Mg2LaBiO6 [R3, #146] (R3 ordering, 50% unlike pairs) was studied in PBEsol, where its average volume per atom equals 12.8 A^3/atom.
C20H20F6O4PS12 [P-1, #2] (uniaxial [010] strain of +0.75%) was studied in r²SCAN+D3(BJ), where its longest H bond length in the first coordination shell equals 1.096 angstrom.
Within r2SCAN, Mg3ZnO4 [Cmmm, #65] is found to have a K_0 of 173 GPa.
Tl4CdHgSi2Te8 [P-42m, #111] was studied in evGW0@r²SCAN, where its onset of the high-absorption region (α ≥ 10/μm) equals 2.056 eV, its reflectance at 589 nm equals 36.00 %, its real refractive index (589 nm) equals 3.913, its real refractive index (193 nm) equals 1.536 and its k at 193 nm equals 2.273.
Cu2CdGeSe2Te2 [P1, #1] (P1 ordering, 50% unlike pairs) was studied in PET-MAD-S 1.6 (machine-learned potential), where its polycrystalline transverse sound velocity equals 1.679 km s⁻¹ and its elastic Debye temperature θ_D equals 189.6 K.
MgInSnAs [P4mm, #99] was studied in TM (remark: doubtful), where its Fermi-surface average of v_F equals 7.460 10⁵ m/s.
Within PET-OMAD-S (machine-learned potential), Rb3K2HgSb2 [R-3m, #166] is found to have a K_0 of 13 GPa.
AgPtCu2 [P2/c, #13] (ε_biax = -1% in the (001) plane) was studied in EAM (force field), where its average volume per atom equals 13.5 A^3/atom.
Within r2SCAN, Ni5Li2Sn [I4/mmm] is found to have an average DOS within approximately ±0.2 eV of the Fermi level of 0.534 states/eV per atom.
MgZrO3 [Amm2, #38] was studied in HSE06, where its calculated energy gap equals 3.52 eV.
Within rVV10, C10H10O2S2 [C2/c, #15] (ε_biax = -1.5% in the (010) plane) is found to have a calculated energy gap of 3.35 eV.
Ga3Al3P4Sb2 [P3m1, #156] was studied in HSE06, where its C33 equals 156.0 GPa, its C44 equals 38.71 GPa, its ν_VRH equals 0.246, its empirically predicted hardness H_V equals 6.702 GPa, its polycrystalline P-wave velocity equals 5.798 km s⁻¹ and its polycrystalline transverse sound velocity equals 3.363 km s⁻¹.
C4H9Cl2F3O3PSSb [P2_1/c, #14] was studied in r²SCAN+D3(BJ), where its average volume per atom equals 13.3 A^3/atom. Experiment gives C4H9Cl2F3O3PSSb (P21/c) a volume of 13.84 Å³/atom (193 K, diffraction).
La3Sb2Te [P-3m1, #164] was studied in HSE06, where its calculated energy gap equals 0.00 eV.
Within r2SCAN, CoAg2CuIn2 [P3m1, #156] is found to have an average volume per atom of 16.9 A^3/atom.
Nb2C [P-3m1] (-1% biaxial strain in the (11-20) plane) was studied in HSE06, where its average volume per atom equals 13.7 A^3/atom.